Simulation summary

## Ru2PtAl3 (space group P4/mmm)
r²SCAN results
volume per atom: 13.5 A^3/atom

## cuprite Cu2O, +4.5% [110]/[001] shear strain
PBEsol+D3 results
orientationally averaged effective hole mass (harmonic average): 0.837 m_0
experiment: unstrained Cu2O (cuprite, Pn-3m): hole mass 0.58 m_e

## C8H6N2O2Te4 (space group P-1), at 1.5 GPa
BEEF-vdW results
density of states within about 0.4 eV of the Fermi energy: 0.090 states/eV per atom

## Cu4RbFr3 (space group No. 47), (001)-plane biaxial strain: +0.5%
PET-MAD-S 1.6 (machine-learned potential) results
volume per atom: 40.5 A^3/atom